Simulation summary

[HISS+SOC] (110)-oriented CdSiN2 surface [I-42d, tetragonal], 13.5-Å-thick slab: electron affinity = 3.3 eV
[SOGGA11] SrBaSe2O6 [R-3, rhombohedral], neutral hydrogen at an interstitial site (H_i), supercell of 30 atoms (remark: doubtful: differences from other cells or methods may come from unequal k-meshes, smearings or other settings): largest spin moment on one atom = 0.307 μB
[hybrid DFT (HSE06)] Ga3Cu2Mn [P4/mmm, tetragonal]: density of states within about 0.4 eV of the Fermi level = 0.225 states/eV per atom, spin polarisation near the Fermi level = 11.06 %, largest spin moment on one atom = 3.571 μB
[DFT (PBEsol)] Co2Fe2Mn [P-1, triclinic]: density = 8.631 g/cm³, mean distance to the nearest neighbour = 2.408 Å, lattice constant a = 4.637 Å, lattice constant b = 4.655 Å, lattice constant c = 6.106 Å, mean distance from Fe to its 8 nearest neighbours = 2.421 Å
[MACE-MPA-0 (machine-learned potential)] Al3Ga3In2Sb8 [P1, triclinic], neutral indium vacancy (VIn) (site 1 of 2), 32-atom supercell, elemental reference states: defect formation energy = 1.5 eV
[r²SCAN+D3(BJ)] InAl3N4 [Pm], neutral N vacancy (site 3 of 8), 32-atom cell: calculated widest gap near the Fermi level = 2.058 eV, calculated gap between filled and empty levels = 0.237 eV
[DFT (r2SCAN)] Zr4Mg3 [P63/m, hexagonal], neutral zirconium vacancy (VZr) (next to 3 Mg and 9 Zr), supercell size: 28 atoms, chemical potential limit: Zr-rich: defect formation energy = 2.6 eV
[DFT (PBEsol)] GeSi7C7Sn [Cm, monoclinic], neutral silicon on the carbon site (SiC) (site 2 of 7), supercell of 48 atoms: density of states within about 0.4 eV of the Fermi level = 0.084 states/eV per atom
[hybrid DFT (HSE06)] La4GeP2Se [P2/m, monoclinic], neutral oxygen at an interstitial site (O_i), supercell of 32 atoms: density of states within about 0.4 eV of the Fermi level = 0.178 states/eV per atom
[DFT (r2SCAN)] NiBiSe, (001) film, about 9 Å thick, with As for the outermost Bi: density of states within about 0.2 eV of the Fermi level = 0.532 states/eV per atom
[hybrid DFT (HSE06)] AgScNa2F6 [R3, rhombohedral], neutral silver on the sodium site (AgNa) (site 1 of 2), 30-atom supercell, elemental reference states (remark: doubtful: it includes the strain energy of another functional's geometry): defect formation energy = 3.8 eV
[r²SCAN+rVV10] (010)-oriented double perovskite PtNiLa2O6 surface, 5.7-Å-thick slab: net moment = 0.2 μB per atom
[DFT (PBEsol)] La8Sb2SeS5 [Fmmm, orthorhombic]: energy of formation = -1.9 eV per atom
[TM] (110)-oriented Mo8V surface [I4/mmm, tetragonal], 13.2-Å-thick slab: density of states within about 0.2 eV of the Fermi level = 0.721 states/eV per atom
[hybrid DFT (HSE06)] NiCoGe4 [Fmmm, orthorhombic], germanium-site silicon (SiGe), substituted fraction x = 1/16: substitution energy = -0.2 eV
[SevenNet-0 (machine-learned potential)] strontium monofluorophosphate [P21/c, monoclinic]: bulk modulus = 48 GPa
[hybrid DFT (HSE06)] magnesium bismuthide [R-3c, rhombohedral] (remark: doubtful: it includes the strain energy of another functional's geometry): energy of formation = -0.3 eV per atom [observed: Mg3Bi2 (La2O3 type (D5_2), P-3m1): formation enthalpy -0.321 eV/atom (298 K)]
[r²SCAN+SOC] ZnIr4La2Ge3 [P-4m2, tetragonal], zinc-site gallium (GaZn), substituted fraction x = 1/4: density of states within about 0.4 eV of the Fermi level = 0.508 states/eV per atom
[DFT (r2SCAN)] Sc6GeS5 [C2/m, monoclinic], sulfur-site selenium (SeS) (site 3 of 3), substituted fraction x = 1/20: density of states within about 0.4 eV of the Fermi level = 0.445 states/eV per atom
[DFT-LDA] AgPt2Mg4 [R-3m, rhombohedral], silver-site nickel (NiAg), substituted fraction x = 1/4: density of states within about 0.4 eV of the Fermi level = 0.355 states/eV per atom
[DFT (PBEsol)] TiCu2Al [Fm-3m]: lattice constant a = 5.957 Å [observed: a = 6.024 Å]
[PET-OMat-S (machine-learned potential)] 4H hexagonal elemental silver, substitutional lithium (LiAg) (site 2 of 2), substituted fraction x = 1/36: substitution energy = -0.6 eV
[PET-OMat-S (machine-learned potential)] (0001)-oriented tin ditelluride surface [P-3m1, trigonal], 22.8-Å-thick slab: surface energy = 0.1 J/m²
[optB88-vdW] kagome metal potassium vanadium antimonide, neutral vanadium vacancy (Vac_V), 27-atom supercell, elemental reference states (remark: doubtful: it includes the strain energy of another functional's geometry): defect formation energy = 0.8 eV